First-principles data

1. trimagnesium diarsenide (space group Pn-3m, #224), biaxially strained by +2.4% in the (001) plane: DFT (r2SCAN) mass density 3.057 g/cc, ⟨dNN⟩ 2.699 Å, shortest As–neighbor distance in the first coordination shell 2.699 Å, largest As–ligand distance in the first coordination shell 2.699 Å, lattice strain Δd/d0 of the (001) planes -1.401 %; vs experiment: unstrained Mg3As2 (cubic, Ia-3): density = 3.148 g/cm³ (298 K)
2. InNaO (space group P4/mmm, #123): DFT-PBEsol mass density 5.125 g/cc, ⟨dNN⟩ 2.271 Å, cell length a 3.349 Å, c-axis length 4.445 Å, mean distance between the sodium site and the 2 closest atoms 2.368 Å
3. In₃GaTe₄ (space group P3m1, #156): PBE+D3(BJ) mass density 5.651 g/cc, ⟨dNN⟩ 2.761 Å, cell length a 4.249 Å, c-axis length 17.38 Å, mean distance between the tellurium site and the 3 closest atoms 2.818 Å
4. ruthenium monosilicide (space group Fm-3m, #225): DFT-PBEsol mass density 7.550 g/cc, ⟨dNN⟩ 2.422 Å, cell length a 4.843 Å, min. NN distance for Ru 2.422 Å; vs experiment: RuSi (cubic): density = 8.246 g/cm³
5. SnGe₂CO₈ (space group Cmm2, #35): DFT-PBEsol mass density 5.777 g/cc, ⟨dNN⟩ 1.662 Å, cell length a 5.655 Å, unit-cell edge length b 6.279 Å, c-axis length 6.540 Å, mean distance between the carbon site and the 6 closest atoms 1.883 Å
6. B32 LiZn: DFT-PBEsol (remark: doubtful) mass density 4.318 g/cc, ⟨dNN⟩ 2.624 Å, cell length a 6.060 Å, mean distance between the zinc site and the 8 closest atoms 2.624 Å; vs experiment: a = 6.234 Å (diffraction)
7. carbon dioxide (space group P6₄22, #181): DFT (LDA) mass density 3.093 g/cc, ⟨dNN⟩ 1.376 Å, cell length a 4.213 Å, c-axis length 4.611 Å, min. NN distance for C 1.376 Å; vs experiment: CO2 (cubic, Pa-3): density = 1.56 g/cm³ (194 K)
8. TaMoSTe₃ (space group P3m1, #156): rVV10 mass density 7.581 g/cc, ⟨dNN⟩ 2.707 Å, cell length a 3.570 Å, c-axis length 13.73 Å, mean distance between the tantalum site and the 6 closest atoms 2.815 Å